| Formula | Space group | Method | Computed Eg [eV] | experimental value |
|---|---|---|---|---|
| orthorhombic BaGa4Pt2 | Immm | r2SCAN meta-GGA | 0.00 | - |
| monoclinic BiGaO5Zr | C2/c | r2SCAN meta-GGA | 2.42 | - |
| orthorhombic Rh5V | Cmmm | r2SCAN meta-GGA | 0.00 | - |
| monoclinic SiTe (silicon monotelluride) | C2 | HSE06 hybrid DFT | 0.91 | SiTe (amorphous): optical gap = 1.24 eV (mobility edge to mobility edge transition, pump-probe reflectivity) |
| Ni3O4 | C2/m | HSE06 hybrid DFT | 1.48 | - |
| tetragonal Ni5S2Si | I4/mmm | HSE06 hybrid DFT | 0.00 | - |
| Cu6Zn3Al | P21/m | r2SCAN meta-GGA | 0.00 | - |
| hexagonal MgThZn | P-62m | r2SCAN meta-GGA | 0.00 | - |
| zircon-type scandium(III) phosphate | - | HSE06 hybrid DFT | 6.70 | optical gap = 7.0 eV (single crystal, excitonic) |
| Co2Pd | P-3m1 | HSE06 hybrid DFT | 0.00 | - |
| tetragonal O2S3Sb3 | I4/mmm | r2SCAN+rVV10 | 0.00 | - |
| triclinic Ca4Fe3MnO30Si10 | P1 | r2SCAN+U | 0.82 | - |
| Na2ZnCl2F2 | C2/m | HSE06 hybrid DFT | 5.94 | - |
| tetragonal BBr17Cs4Zr6 | P-42_1m | r2SCAN+rVV10 | 1.18 | - |
| monoclinic BrCu2HgI3 | Cm | HSE06 hybrid DFT | 1.69 | - |
| rhombohedral Co2O6SbSc | R3 | r2SCAN+U | 2.80 | - |